Computed values

## TiNbCSn (P-6m2, hexagonal), neutral C-site vacancy (V(C)), 32-atom cell, μ_i = μ_i(pure element)
PET-OMat-S (machine-learned potential) results
defect formation enthalpy ΔH_f: 2.68 eV

## Y5ScAs3Te3 (Cm, monoclinic)
HSE06 hybrid DFT results
computed band gap: 0.00 eV

## intermetallic MgCoGa2, (010) surface slab, ~7 Å thick, indexed on the ordered crystal's axes, outermost Ga replaced by In
DFT (PBEsol) results
E_vac − E_F: 4.33 eV

## Ti4TaRu5 (P4/mmm), (101) surface, 12.0 Å film
DFT (PBEsol) results
remark: doubtful
DOS within ~0.2 eV of E_F: 0.629 states/eV per atom

## KNaAl2Si2 (potassium sodium aluminum silicide) (P4mm, tetragonal), neutral Na-site vacancy (V(Na)), 48 atoms/cell
r2SCAN meta-GGA results
remark: doubtful
net spin magnetization integrated over the cell: 0.498 μB
largest single-site spin moment (m_max): 0.041 μB

## Ti6C5F (C2/m, monoclinic), O dopant on a C site (O(C)) (site 2 of 3), on 1 of 20 sublattice sites
DFT (PBEsol) results
substitution energy E_sub: -3.59 eV

## intermetallic CoNiCuAl3 (P4mm, tetragonal), (110) surface plane, 8.1 Å thick film
HSE06 hybrid DFT results
computed band gap: 0.00 eV

## Ti3Al (P63/mmc), (10-11) surface, 10.1 Å film
HISS results
computed band gap: 0.00 eV
experiment: bulk Ti3Al (P63/mmc): band gap 0 eV (metallic, no gap)

## intermetallic Ti3Mn4Cr (Im-3m, cubic)
DFT (PBEsol) results
mass density: 7.112 g/cc
mean nearest-neighbour distance: 2.506 Å
a: 5.788 Å
average distance from Cr to its 8 nearest neighbors: 2.506 Å
average distance from Mn to its 8 nearest neighbors: 2.506 Å

## RhNiP (rhodium nickel phosphide) (P31m, trigonal), S dopant on a P site (S(P)) (3-fold site), on 1 of 9 sublattice sites
r2SCAN meta-GGA results
DOS within ~0.4 eV of E_F: 0.395 states/eV per atom

## ZrSn3S5BrTe2 (Cm), far pair
MACE-MPA-0 (machine-learned potential) results
pairwise interaction energy ΔE_int (positive = repulsive): 0.002 eV

## Ba3Mg6Pt3Ag2Au (Fmm2, orthorhombic)
DFT (PBEsol) results
heat of formation: -0.53 eV/atom

## La2Pt3HfGe4 (lanthanum platinum hafnium germanide) (P-4m2, tetragonal)
HSE06 hybrid DFT results
bulk modulus K: 127 GPa

## intermetallic MgSc6Sn (P-6m2, hexagonal)
PET-OMat-S (machine-learned potential) results
shear modulus (VRH average): 33.83 GPa
aggregate Young's modulus Y (VRH): 84.39 GPa
C11: 97.35 GPa
C12: 36.72 GPa
C13: 32.75 GPa
C33: 101.7 GPa

## TaW2Mo2 (R-3m), (0001) surface, 9.1 Å film
r2SCAN meta-GGA results
DOS within ~0.2 eV of E_F: 0.791 states/eV per atom

## B4As3P (P-43m, cubic)
r2SCANh results
remark: doubtful: it includes the strain energy of another functional's geometry
ΔH_mix relative to BP (F-43m) and BAs (F-43m): 11.21 meV/atom

## Ta5Nb3C4 (tantalum niobium carbide) (Cm, monoclinic), W dopant on a Nb site (W(Nb)) (site 1 of 3), with 16.7% tungsten
r2SCAN meta-GGA results
DOS within ~0.4 eV of E_F: 0.299 states/eV per atom

## intermetallic Sc9ZrIn2 (P4/mmm, tetragonal), Hf dopant on a Sc site (Hf(Sc)) (site 2 of 4), with 11.1% hafnium
DFT (PBEsol) results
DOS within ~0.4 eV of E_F: 1.273 states/eV per atom

## CdHgZn2Te4 (Cm), (010) surface, 11.1 Å film
HSE12 results
ionization potential: 5.80 eV

## intermetallic Pt5PdCu4 (P4/mmm, tetragonal)
HSE06 hybrid DFT results
remark: doubtful: it includes the strain energy of another functional's geometry
heat of formation: -0.15 eV/atom

## monoclinic BaBiO3 (C2/m, monoclinic)
DFT-LDA results
volume per atom: 16.2 A^3/atom
experiment: volume 16.42 Å³/atom (diffraction)

## VPtSe3Te, I dopant on a Se site (I(Se)) (site 3 of 3) in a sheet, with 5.56% iodine
DFT (PBEsol) results
remark: doubtful
E_vac − E_F: 4.70 eV

## GaAlNP (P3m1, trigonal), neutral N-site vacancy (V(N)), 36-atom cell, μ_i = μ_i(pure element)
r2SCAN meta-GGA results
defect formation enthalpy ΔH_f: 2.76 eV

## intermetallic Ti5TaCo4 (P4/mmm, tetragonal), (110) surface plane, 6.3 Å thick film
r2SCAN meta-GGA results
remark: doubtful
computed band gap: 0.00 eV